Computed values

At the rVV10 level, N (P63/mmc) (at 1.5 GPa) (remark: doubtful: two programs disagree under rVV10) shows a V/N of 16.5 Å³/atom.

At the r2SCAN+SOC level, Al2Ga2N2PAs (Fmm2) shows a V/N of 15.6 Å³/atom.

At the BEEF-vdW level, Cu2CdSiSeTe3 (Cm) shows a V/N of 28.0 Å³/atom.

At the OFR2 level, Ge2Si3Sn3 (P3m1) shows a V/N of 25.6 Å³/atom.

At the PET-OMat-S+D3(BJ) (machine-learned potential) level, MgBeSe2 (Pmc21) shows a V/N of 21.0 Å³/atom.

According to PBEsol, hexagonal InN (-1.5% uniaxial strain along [1-100]) has a V/N of 15.3 Å³/atom. Experimentally, unstrained InN (P63mc) has a volume of 15.39 Å³/atom (diffraction).

At the r2SCAN+SOC level, Au2BaGa2 (I4/mmm) shows a V/N of 23.0 Å³/atom.

According to MS0, HfN2Zn (I-42d) has a V/N of 13.4 Å³/atom.

At the r2SCAN level, AlAsIn2P2 (I-4m2) (+0.8% biaxial strain in the (001) plane) shows a V/N of 24.8 Å³/atom.

At the PBEsol level, Sc5FeTe6 (P-31m) shows a V/N of 23.9 Å³/atom.

At the r2SCAN+D3(BJ)-ATM level, beta-AlLi (Fd-3m) (+1.5% biaxial strain in the (110) plane) shows a V/N of 16.1 Å³/atom.

According to PET-OMat-S (machine-learned potential), Sc2AsTe (P63/mmc) (-2% biaxial strain in the (0001) plane) has a V/N of 22.5 Å³/atom.

According to SOGGA, AgRhS2 (P3m1) has a V/N of 17.2 Å³/atom.

According to r2SCAN, AlSb (P4_2/mnm) has a V/N of 31.1 Å³/atom. When AlSb (F-43m) is measured, the volume is 28.86 Å³/atom (diffraction).

At the PET-OMAD-S (machine-learned potential) level, Ga2SbS (C2/m) shows a V/N of 20.4 Å³/atom.

According to MACE-MPA-0 (machine-learned potential), Mo2N3Ti2 (C2/m) has a V/N of 10.7 Å³/atom.